orthorhombic Ga2AsCl (space group #31) / PET-OMat-S (machine-learned potential) (remark: doubtful: the cell's symmetry or starting geometry may have kept it from a lower structure) / E_f -0.45 eV atom⁻¹
orthorhombic GaTa3Zn (space group #65) / PET-OMat-S (machine-learned potential) / E_f -0.10 eV atom⁻¹
CaMnZn2 (space group P4/nmm) / DFT-LDA (remark: doubtful: it includes the strain energy of another functional's geometry) / E_f 0.33 eV atom⁻¹
trigonal Zn6SeS2Te3 (space group #157) / DFT (PBE) / E_f -0.56 eV atom⁻¹
trigonal ordered ZnSe0.5Te0.5 (space group #156) / DFT (PBEsol) / E_f -0.49 eV atom⁻¹
hexagonal Sr2H3NO6 (space group #189) / DFT (PBE) / E_f -1.58 eV atom⁻¹
monoclinic Nb4C4N (space group #8) / PET-OMat-S (machine-learned potential) / E_f -0.24 eV atom⁻¹
rhombohedral ordered Cd0.5Zn0.5Sn0.25Ge0.75O3 (space group #146) / DFT (PBE) / E_f -1.36 eV atom⁻¹
tetragonal ZrCo2Si2 (space group #139) / DFT (PBE) / E_f -0.79 eV atom⁻¹
Ga2SeS (space group P63mc) / SevenNet-0+D3(BJ) (machine-learned potential) / E_f -0.64 eV atom⁻¹
rhombohedral ordered ScGa0.5Al0.5O3 (space group #146) / DFT (PBEsol) / E_f -3.06 eV atom⁻¹
rock-salt strontium oxide (space group #225) / SevenNet-l3i5 (machine-learned potential) / E_f -2.73 eV atom⁻¹; vs measured: formation enthalpy -590.4 kJ/mol (298 K)
monoclinic VHfSe4 (space group #10) / PBE+D3(BJ) / E_f -0.96 eV atom⁻¹
GaBi2SbS6, free-standing 2D crystal / DFT (PBEsol) / E_f -0.36 eV atom⁻¹
fluorite-type Al2Cu (space group Fm-3m) / rSCAN (remark: doubtful: it includes the strain energy of another functional's geometry) / E_f -0.22 eV atom⁻¹; vs measured: Al2Cu (I4/mcm): formation enthalpy -9.75 kcal/mol (298 K)
FeB-type TiSi (space group Pnma) / r2SCAN meta-GGA / E_f -0.80 eV atom⁻¹; vs measured: formation enthalpy -143 kJ/mol (mass spectrometry)
tetragonal ordered Hf0.5Zr0.5SnO4 (space group #82) / MACE-MPA-0 (machine-learned potential) / E_f -2.64 eV atom⁻¹
orthorhombic BiAl4W4Sb3 (space group #44) / DFT (PBE) / E_f 0.21 eV atom⁻¹
monoclinic Al2ScInO6 (space group #14) / DFT-LDA (remark: doubtful: it includes the strain energy of another functional's geometry) / E_f -2.99 eV atom⁻¹
ZrSeS2 (space group Pm), sheet, 1 layer / PET-OMAD-S+D3(BJ) (machine-learned potential) / E_f -1.22 eV atom⁻¹
CuAg3I4 (space group P-43m) / r2SCAN meta-GGA (remark: doubtful: it includes the strain energy of another functional's geometry) / E_f -0.37 eV atom⁻¹
orthorhombic IrRhO4 (space group #65) / MACE-MPA-0 (machine-learned potential) / E_f -0.95 eV atom⁻¹
Cs2PbSnI3Cl3 (space group Pmmm) / DFT (PBE) / E_f -1.29 eV atom⁻¹
monoclinic ordered HfSnS1.5Se2.5 (space group #8) / rev-vdW-DF2 (remark: doubtful: it includes the strain energy of another functional's geometry) / E_f -0.95 eV atom⁻¹
ordered InTe0.5Se0.5, free-standing 2D crystal / r²SCAN+D4 (remark: doubtful: it includes the strain energy of another functional's geometry) / E_f -0.51 eV atom⁻¹
rhombohedral GaLu3O6 (space group #148) / DFT (PBEsol) / E_f -3.19 eV atom⁻¹
hexagonal Y4AsPS3 (space group #187) / DFT-LDA / E_f -1.71 eV atom⁻¹
In3GaAlP2As3 (space group Cm) / DFT-LDA (remark: doubtful: it includes the strain energy of another functional's geometry) / E_f -0.28 eV atom⁻¹
monoclinic SnTiSe4 (space group #11) / r²SCAN+rVV10 (remark: doubtful: it includes the strain energy of another functional's geometry) / E_f -0.84 eV atom⁻¹
monoclinic BiSbSeTe2 (space group #6) / PET-OMat-S+D3(BJ) (machine-learned potential) / E_f -0.23 eV atom⁻¹
tetragonal Zn6K2O7 (space group #136) / r2SCAN meta-GGA / E_f -1.63 eV atom⁻¹
trigonal Al2Nb3Ti3C4 (space group #164) / r2SCAN meta-GGA (remark: doubtful: it includes the strain energy of another functional's geometry) / E_f -0.83 eV atom⁻¹